tetragonal MnSb2Yb (space group #129), udud magnetic order | DFT (r2SCAN) (remark: 4f moments left out) | electronic density of states near the Fermi level (within about 0.4 eV): 0.542 states/eV per atom | maximum atom-resolved spin moment: 3.951 μ_B [experiment: MnSb2Yb (orthorhombic Pnma): ordered moment = 3.17 μB (single crystal, for Mn, single-crystal neutron diffraction)]
orthorhombic Ca4Ga3Rh (space group #25) | DFT (PBEsol) | average volume per atom: 24.6 Å³ per atom
LiVOsSn (space group F-43m) | DFT (r2SCAN) | average volume per atom: 14.8 Å³ per atom
pyrite-type GeN2, uniaxially strained by -3% along [111], zero transverse strain | r2SCANh | computed band gap: 4.10 eV
hexagonal Al2HfNi4Sc (space group #187) | hybrid DFT (HSE06) | electronic density of states near the Fermi level (within about 0.2 eV): 0.558 states/eV per atom | arithmetic mean of the Voigt and Reuss shear moduli: 50.08 GPa | modulus of elasticity (Hill average): 134.5 GPa | elastic constant C11: 227.2 GPa | elastic constant C12: 112.5 GPa | elastic constant C13: 103.1 GPa
rhombohedral Be2CdS2Se (space group #160) | CAM-B3LYP | computed smallest direct gap: 4.939 eV
InVO4 (space group I41/a), +1.5% shear strain between [100] and [001] | hybrid DFT (HSE06) | computed band gap: 3.20 eV
monoclinic C2H7NS (space group #9), 4.5 GPa | HSE06+D3 (remark: doubtful: two programs disagree under rVV10) | unit-cell parameter b: 7.837 Å | unit-cell parameter c: 8.843 Å [experiment: C2H7NS (Cc): a = 5.187, b = 9.311, c = 8.847 Å (193 K, X-ray diffraction, on the paper's own axes)]